DFT results

DFT (PBEsol) predicts that CsFeSb (space group P4/nmm) (at 2 GPa) has a volume of 26.9 Å³ per atom.
LAK predicts that SnGe₄C (space group Cm) (uniaxially strained by -1.5% along [001]) has a density of states within about 0.2 eV of the Fermi level of 0.082 states/eV per atom.
PET-OMat-S (machine-learned potential) gives Pd₆CoSi₇ (space group P4/mmm) a bulk modulus of 165 GPa.
hybrid DFT (HSE06) predicts that HfVCoSi₂ (space group I-4m2) (remark: doubtful: it includes the strain energy of another functional's geometry) has an energy of formation of -0.08 eV per atom.
HSE12s gives HfPtS₂Se₂ (space group Cm) a calculated smallest direct gap of 1.472 eV.
DFT (r2SCAN) gives C₄H₁₂Br₄FeP (space group F-43m) a calculated band gap of 1.88 eV.
SOGGA gives Ni₅CuGa₄ (space group P4/mmm) (under biaxial strain of -0.8% in the (001) plane) a density of states within about 0.2 eV of the Fermi level of 0.472 states/eV per atom and a mean in-plane stress, positive in tension of -0.629 GPa.
r2SCANh predicts that C₅H₅Cl₃Ti (space group P2₁/m) (under an applied pressure of 1.5 GPa) has a calculated smallest direct gap of 3.588 eV.
DFT (LDA) predicts that SnCd4SSe4 (space group R3m) (remark: doubtful: it includes the strain energy of another functional's geometry) has an energy of formation of -0.53 eV per atom.
SevenNet-l3i5 (machine-learned potential) gives VRh7 (space group P-6m2) a volume of 14.0 Å³ per atom.
BEEF-vdW gives C8H10ClN3O (space group P-1) (at 0.5 GPa) a volume of 10.7 Å³ per atom. Experimentally, C8H10ClN3O (P-1) at ambient pressure has a volume of 10.06 Å³/atom (150 K, diffraction).
vdW-DF2 predicts that Al₄InP₂Sb₃ (space group Imm2) (uniaxially strained by +0.75% along [001]) (remark: doubtful: the gap is so narrow that the bands may be inverted) has a hole mass (harmonic mean over directions) of 0.114 m_e.
MACE-MPA-0 (machine-learned potential) gives LaRh₂O₆ (space group P-31m) (under biaxial strain of +1.2% in the (10-10) plane) a volume of 13.8 Å³ per atom.
DFT (r2SCAN) gives Ti₃NiRh₂ (space group P4/mmm) a reflectance at 589 nm of 40.27 %, a refractive index at 589 nm of 3.010, an extinction coefficient at 589 nm of 2.019, a refractive index at 193 nm of 0.858 and an extinction coefficient at 193 nm of 2.457.
PET-OMat-S (machine-learned potential) predicts that BaGdS₂ (space group R-3m) has an energy of formation of -2.04 eV per atom.
SCAN gives CaSc₂FeS₆ (space group R-3) a net moment of 0.20 μB per atom.